[LDA+SOC] HfPtS4 in P3m1: calculated minimum vertical band gap = 1.235 eV
[GW (G₀W₀@PBEsol)] orthorhombic BaI2 in Pnma, +2.25% uniaxial strain along [100]: calculated minimum vertical band gap = 5.022 eV
[r²SCAN+rVV10] W2Se3S, sheet: calculated minimum vertical band gap = 1.754 eV
[PBE+D4] In2Ga2SSe3 in P3m1, under biaxial strain of +1.5% in the (0001) plane: calculated minimum vertical band gap = 0.300 eV
[PW91] HfSnO4 in P4/nbm: calculated minimum vertical band gap = 3.078 eV
[PBE] ZrSiC2 in P3m1, under 3 GPa pressure: calculated minimum vertical band gap = 0.330 eV
[BLYP+D3(BJ)] SiO2 in C2: calculated minimum vertical band gap = 6.053 eV; vs lab value: SiO2 (P42/mnm): optical gap 8.75 eV (single crystal, 290 K, optical absorption threshold)
[r2SCAN] Sr2PbSnO6 in P4/mmm (remark: doubtful: the gap is so narrow that the bands may be crossed or inverted): calculated minimum vertical band gap = 1.158 eV
[PBE+D3(BJ)] CaMg2Bi2 in P-3m1, +0.5% biaxial strain in the (0001) plane: calculated minimum vertical band gap = 0.543 eV
[r2SCAN] delafossite CuAlO2 in R-3m, +1.6% biaxial strain in (0001), no Poisson relaxation: calculated minimum vertical band gap = 2.940 eV
[vdW-DF-C09] Y2ScGaAlN5 in Cm, +0.75% uniaxial strain along [100]: calculated minimum vertical band gap = 1.332 eV
[PBE0@PBE] GaSe, isolated sheet: calculated minimum vertical band gap = 3.376 eV
[GW (G₀W₀@PBE)] LaYO3 in P3m1, under 20 GPa pressure: calculated minimum vertical band gap = 5.922 eV
[PBE] ScAlO3 in R3c: calculated minimum vertical band gap = 4.885 eV
[r2SCAN] In5PS4Cl2 in Amm2: calculated minimum vertical band gap = 1.155 eV
[PBE+U] ZnSiN2 in P21/c, -1.5% biaxial strain in the (001) plane: calculated minimum vertical band gap = 3.470 eV
[PBEsol] Cu2WS2Se2 in Fmm2, under uniaxial strain of +0.8% in the [010] direction: calculated minimum vertical band gap = 1.290 eV
[WC] In2VPO8 in Amm2: calculated minimum vertical band gap = 2.970 eV
[PBE] CdZn4SSe4 in R3m, under uniaxial strain of +1.5% in the [0001] direction: calculated minimum vertical band gap = 0.650 eV
[PBEsol] PbHgS2 in P-4m2: calculated minimum vertical band gap = 0.945 eV
[HSE06] IrCo3GeSi3 in R3, under 5 GPa pressure: calculated minimum vertical band gap = 0.154 eV
[LDA] GeSi3 in P3m1: calculated minimum vertical band gap = 0.706 eV
[GW (G₀W₀@PBE)] YAlN2 in P-4m2: calculated minimum vertical band gap = 3.262 eV
[PBE0] KNbO3 in Amm2, +0.75% shear strain between [100] and [010]: calculated minimum vertical band gap = 4.972 eV